orthorhombic zinc silicon nitride, [010] axis strained uniaxially by +3% by PBE+D3(BJ) → mean atomic volume 10.5 Å^3/atom
Ca<sub>2</sub>HgSb (No. 225), biaxially strained by +2% in the (111) plane by PBEsol → mean atomic volume 27.6 Å^3/atom
CCu<sub>6</sub>Se (No. 187), pressure: 12 GPa by PBEsol → mean atomic volume 11.4 Å^3/atom
indium(III) antimonide by r2SCAN → mean atomic volume 35.3 Å^3/atom; vs measured: volume = 33.85 Å³/atom (diffraction)
C<sub>3</sub>GeSi<sub>4</sub> (No. 8), [010] axis strained uniaxially by +1.5% by PBE → mean atomic volume 12.9 Å^3/atom
Lu<sub>2</sub>MgO<sub>4</sub> (No. 139) by r2SCAN+rVV10 → mean atomic volume 11.4 Å^3/atom
CrMoB8 (C2/m), +1% biaxial strain in the (010) plane by PBEsol → mean atomic volume 8.0 Å^3/atom
N<sub>4</sub>PSc<sub>5</sub> (No. 87) by PBE → mean atomic volume 13.0 Å^3/atom